{"formula": "PtNiSi3", "sg": "P3m1", "xc": "DFT (PBE)", "DOS near E_F (about ±0.2 eV) [states/eV per atom]": 0.445}
{"formula": "PtSTe", "sg": "P3m1", "case": "at 0.5 GPa", "xc": "vdW-DF-cx", "DOS near E_F (about ±0.2 eV) [states/eV per atom]": 0.286, "Fermi velocity averaged over the Fermi surface [10⁵ m/s]": 4.853}
{"formula": "Sb2TiAlO6", "sg": "Pmm2", "xc": "DFT (PBEsol)", "calculated density [g/cm3]": 5.681, "mean nearest-neighbour distance [Å]": 1.909, "a [Å]": 3.677, "lattice constant b [Å]": 7.351, "c-axis lattice parameter [Å]": 4.481, "avg. NN distance at the Al site (5 neighbors) [Å]": 1.874}
{"formula": "ordered Ga2.5Al0.5N2P", "sg": "Cm", "case": "-1% biaxial strain in the (001) plane", "xc": "DFT (PBE)", "calculated VBM–CBM gap [eV]": 0.0}
{"formula": "Ba3HfSn2S9", "sg": "Cmmm", "xc": "PET-OMat-S (machine-learned potential)", "remark": "without LO-TO splitting", "highest Γ-point phonon frequency [cm-1]": 388}
{"formula": "ordered Hf1.5Ti0.5NbN3", "sg": "P-3m1", "xc": "r2SCAN meta-GGA", "volume [Å^3/atom]": 11}
{"formula": "ordered Sn0.25Ge0.25Si0.5O2", "sg": "Pm", "case": "+0.8% uniaxial strain along [001]", "xc": "GLLB-SC", "calculated E_g (direct) [eV]": 4.580}
{"formula": "ordered Ta0.5Nb0.5MoP2", "sg": "Amm2", "xc": "r2SCAN meta-GGA", "longest Nb bond length in the first coordination shell [Å]": 2.532}
{"formula": "ordered Mg0.5Cd0.5B2H8", "sg": "Cmm2", "xc": "DFT (PBEsol)", "calculated E_g (direct) [eV]": 4.418}
{"formula": "IrFe2Ni", "sg": "P3m1", "xc": "MACE-MPA-0 (machine-learned potential)", "frequency of the lowest Γ-point optical mode (negative values denote imaginary frequencies) [cm-1]": 31.90}
{"formula": "ZnSn2PbO4", "sg": "I4mm", "xc": "DFT (PBE)", "calculated density [g/cm3]": 6.556, "mean nearest-neighbour distance [Å]": 2.182, "a [Å]": 3.902, "c-axis lattice parameter [Å]": 19.10, "avg. NN distance at the Pb site (2 neighbors) [Å]": 2.388}
{"formula": "Sn3Pb3C4Ge2", "sg": "P3m1", "xc": "PET-OMAD-S (machine-learned potential)", "remark": "doubtful: it includes the strain energy of another functional's geometry", "formation energy per atom [eV per atom]": 1.0}
{"formula": "Ti2PdNiSi4", "sg": "Pm", "case": "+3.6% uniaxial strain along [001]", "xc": "DFT (PBEsol)", "volume [Å^3/atom]": 14}
{"formula": "YLuCl6", "sg": "C2", "xc": "PBE+D3(BJ)", "smallest first-neighbour distance of chlorine [Å]": 2.594, "longest Cl bond length in the first coordination shell [Å]": 2.645}
{"formula": "fcc nickel", "lab value": "ordered moment 0.6 μB (for Ni, reduced to saturation at 0 K)", "xc": "DFT (PBE)", "DOS near E_F (about ±0.2 eV) [states/eV per atom]": 1.602, "Fermi velocity averaged over the Fermi surface [10⁵ m/s]": 2.916, "spin polarization P close to the Fermi level [%]": -78.65, "largest local magnetic moment (spin contribution) [Bohr magnetons]": 0.646}
{"formula": "CdMnSSe", "sg": "P3m1", "case": "spins alternating (10-11) planes", "xc": "vdW-DF-C09", "magnetic moment [Bohr magnetons per atom]": 0.0}
{"formula": "SnGeGaSb3Te8", "sg": "Pm", "xc": "DFT-LDA", "volume [Å^3/atom]": 29}
{"formula": "PtPdMn2", "sg": "P4mm", "xc": "r2SCAN meta-GGA", "remark": "not the ground state", "magnetic moment [Bohr magnetons per atom]": 2.0}
{"formula": "Ge3Sn2C3", "sg": "P3m1", "xc": "PET-OMat-S (machine-learned potential)", "formation energy per atom [eV per atom]": 0.8}
{"formula": "GaAlSb2", "sg": "R3m", "case": "+1% biaxial strain in the (0001) plane", "xc": "DFT (PBEsol)", "frequency of the lowest Γ-point optical mode (negative values denote imaginary frequencies) [cm-1]": 43.82}
{"formula": "VTi3Si4", "sg": "Pmmm", "xc": "PET-OMAD-S (machine-learned potential)", "formation energy per atom [eV per atom]": -0.6}
{"formula": "HfZrTi2Si4", "sg": "Pm", "xc": "PET-OMAD-S (machine-learned potential)", "volume [Å^3/atom]": 16}
{"formula": "ordered CdS0.25Se0.25Te0.5", "sg": "Pm", "xc": "revPBE+D3(BJ)", "volume [Å^3/atom]": 30}
{"formula": "PbZnO2", "sg": "P4/nmm", "xc": "rev-vdW-DF2", "calculated density [g/cm3]": 6.972, "mean nearest-neighbour distance [Å]": 2.180, "a [Å]": 4.013, "c-axis lattice parameter [Å]": 9.007, "avg. NN distance at the Pb site (4 neighbors) [Å]": 2.337}